{"formula": "MnAu3Al", "sg": "P21/m", "case": "(010) surface", "xc": "r2SCAN", "surface energy [J/m²]": 0.92}
{"formula": "Ba2Ni5Si4", "sg": "C2/m", "xc": "r2SCAN", "shear modulus [GPa]": 28, "Young's modulus [GPa]": 73}
{"formula": "NaI3O8", "sg": "P-4", "xc": "HSE06", "calculated least direct gap [eV]": 4.72}
{"formula": "NaInSi2O6 clinopyroxene", "xc": "r2SCAN", "electronic permittivity by r2SCAN": 2.87}
{"formula": "Na2CuP2O7", "sg": "C2/c", "xc": "r2SCAN+U", "shear modulus [GPa]": 27, "Young's modulus [GPa]": 69}
{"formula": "La3Rh2Ge3", "sg": "Cmcm", "xc": "Meep, on r2SCAN", "wire-grid extinction ratio at 365 nm [dB]": 25.5, "wire-grid transmittance at 365 nm [%]": 65}
{"formula": "Mn12Ge5", "sg": "R32", "xc": "r2SCAN", "volume [Å³ per atom]": 14.7}
{"formula": "Sc2SiSe", "sg": "Cmcm", "xc": "r2SCAN", "formation energy [eV per atom]": -1.37}
{"formula": "gamma-magnesium orthogermanate", "xc": "r2SCAN0", "volume [Å³ per atom]": 9.8, "measured": "volume = 10.01 Å³/atom (diffraction)"}
{"formula": "CsNaGa2H8", "sg": "R-3", "xc": "r2SCAN", "calculated band gap [eV]": 5.55}
{"formula": "SrCu3As2", "sg": "C2/m", "xc": "anisotropic Eliashberg theory in r2SCAN", "superconducting temperature by anisotropic Eliashberg theory in r2SCAN [K]": 0.5}
{"formula": "BaY6Mg2O12", "sg": "P-6", "xc": "HSE06", "calculated least direct gap [eV]": 4.78}